DFT results

1. Si11C (P-4m2, #115), neutral V_C defect, 48-atom host supercell: DFT (PBEsol) density of states within about 0.4 eV of the Fermi level 0.099 states/eV per atom
2. SrRhAuGa2 (P4/nmm, #129): DFT (r2SCAN) density of states within about 0.4 eV of the Fermi level 0.377 states/eV per atom
3. FeCo2Pt (P4/mmm, #123), neutral Co_Pt defect, 32-atom host supercell: r2SCAN+rVV10 density of states within about 0.4 eV of the Fermi level 0.697 states/eV per atom, spin polarisation near the Fermi level -65.55 %, net spin moment of the cell 58.89 μB, largest spin moment on one atom 3.176 μB
4. WMo4Al (P-1, #2): WC density of states within about 0.4 eV of the Fermi level 0.592 states/eV per atom
5. CaAg8Zn4 (C2/m, #12): DFT (PBEsol) density of states within about 0.4 eV of the Fermi level 0.342 states/eV per atom
6. BaAu3Ge (C2/m, #12): DFT (LDA) density of states within about 0.4 eV of the Fermi level 0.381 states/eV per atom
7. MnTe2 (Cmcm): hybrid DFT (HSE06) density of states within about 0.4 eV of the Fermi level 0.212 states/eV per atom, largest spin moment on one atom 4.079 μB; vs expt.: MnTe2 (Pa-3): ordered moment 4.28 μB (for Mn, 4 K, neutron diffraction)
8. cubic perovskite BaNbO3, La_Nb defect, 1 out of 7: DFT (r2SCAN) density of states within about 0.4 eV of the Fermi level 0.230 states/eV per atom